compound, symmetry, theory, K0 [GPa], observed
Ba3La2Cr2Ti3O15, Cmmm, r2SCAN+U, 186, -
SnAu2Mg4, "R-3m, #166", r2SCAN, 59, -
CuTiSi, "Pnma, #62", r2SCAN, 161, -
MnPt2Cu, I4/mmm, r2SCAN, 193, -
cubic perovskite europium(II) titanate, -, r2SCAN, 196, "bulk modulus 180.9 GPa (cubic perovskite, powder, 300 K, high-pressure x-ray diffraction)"
Pd2InO4, I41/a, r2SCAN, 165, -
LaYAsSe, R3m, r2SCAN+rVV10, 78, -
Bi5AuCa8, "I-4, #82", r2SCAN+rVV10, 38, -
Al3Ru4Hf, "Pmmm, #47", r2SCAN, 215, -
Sn2OF5, "C2/m, #12", r2SCAN, 57, -
SrHBr, P4/nmm, r2SCAN, 36, -
Pt4Y3Ca, "Pm, #6", r2SCAN, 99, -
Ni4MgSc, "F-43m, #216", r2SCAN, 150, -
Ca7Si3N2, P2/m, r2SCAN, 53, -
Cd5ZnO6, C2/m, r2SCAN, 152, -
strontium zirconium trioxide (SrZrO3), "P4/mbm, #127", r2SCAN, 157, "SrZrO3 (Pnma): bulk modulus 157 GPa (powder, quoted from McKnight et al. and Knight and Bull)"